Simulation summary

According to DFT-r2SCAN, Au₄PtMg₅ (space group P4/mmm, tetragonal) has a states at the Fermi level per eV per atom of its element (Pt 5d) of 0.25 and a states at the Fermi level per eV per atom of its element (Au 5d) of 0.046.

According to DFT-r2SCAN, Cu₅PtNi₆ (space group Immm, orthorhombic) has a mean Bader charge (Ni) of 0.05 e, a mean Bader charge (Pt) of -0.65 e and a mean Bader charge (Cu) of 0.07 e.

According to r²SCAN+rVV10, Bi₄GaCa₂ (space group I4/mmm, tetragonal) has an electrons per atom (filled shells, Ga 4s) of 1.8, a band centre from the Fermi level (filled shells, Ga 4s) of -5.20 eV, an electrons per atom (filled shells, Ga 4p) of 1.9, an electrons per atom (filled shells, Bi 6s) of 1.8, a band centre from the Fermi level (filled shells, Bi 6s) of -10.85 eV and an electrons per atom (filled shells, Bi 6p) of 3.6.

According to DFT-r2SCAN, CdCu₂Tl₃F₉ (space group P-3m1, trigonal) has a nearest neighbours (Cu–F) of 2.02 Å, a nearest neighbours (Cd–F) of 2.22 Å and a nearest neighbours (Tl–F) of 2.92 Å.

According to r²SCAN+rVV10 shifted to the HSE06 gap, Y₂Se₃ (yttrium(III) selenide) (space group P2₁/m, monoclinic) has a calculated onset above band gap of 0.44 eV, an onset of direct absorption at 10 per μm of 3.17 eV, a direct absorption at 589 nm of 0.00 per μm and an efficiency of an ideal solar cell 0.5 μm thick by direct absorption of 9.3 %.

At the DFT-r2SCAN level, GaMg₆Si₂ (space group Immm, orthorhombic) shows a formation energy of -0.05 eV per atom.

According to DFT-HSE06, BaMgF4 (space group Cmc21) has a calculated band gap of 9.31 eV. Experiment gives BaMgF4 (Cmc21) an optical gap of 9.5 eV (absorption onset from transmission and excitation spectra).

According to DFT-r2SCAN, VB (vanadium monoboride) (space group I4₁/amd, tetragonal) has a field gradient Vzz (V) of -1.00 ×10²¹ V/m², a field gradient's asymmetry (V) of 0.74, a quadrupole coupling size (V) of 1.26 MHz, a highest NQR line (V) of 0.253 MHz, a field gradient Vzz (B) of 0.13 ×10²¹ V/m² and a field gradient's asymmetry (B) of 0.22.